HSE06 gives tetragonal Cu2MnSiSe4 in I-42m (in the Cu2CdSiSe4 lattice) a calculated band gap of 1.7 eV.
HSE12s gives Ag2Zn5Al in I4/mmm a calculated band gap of 0.0 eV.
PBEsol gives orthorhombic ordered CdSe0.75S0.25 in Amm2 a calculated band gap of 0.7 eV.
HSE06 predicts that tetragonal PoGa2S4 in I4/m has a calculated band gap of 2.5 eV.
HSE06 gives tetragonal NaCd2GaSe4 in I-4 a calculated band gap of 1.9 eV.
HSE06 predicts that orthorhombic ordered Ge0.5Si0.5O2 in Cmmm (pressure: 4 GPa) has a calculated band gap of 5.5 eV.
PBEsol predicts that tetragonal HfAgGa2 in P4/mmm has a calculated band gap of 0.0 eV.
r2SCAN predicts that trigonal La3YS6 in P3m1 has a calculated band gap of 2.5 eV.
HSE06 predicts that NaCl-type BaTe ((001) in-plane biaxial strain of +1.5%, no out-of-plane cell relaxation) has a calculated band gap of 2.4 eV.
evGW0@PBEsol predicts that monoclinic HfS2 in C2/m has a calculated band gap of 2.0 eV. Experimentally, HfS2 (P-3m1) has a band gap of 2.06 eV (an indirect gap, at 20 K, by optical transmittance and thermoreflectance, on a single crystal).
LDA+SOC predicts that tetragonal MnCuAl2 in P4/mmm has a calculated band gap of 0.0 eV.
LDA predicts that rhombohedral ordered CaS0.5Se0.5 in R-3m (-1.5% strain applied along the [0001] axis) has a calculated band gap of 2.0 eV.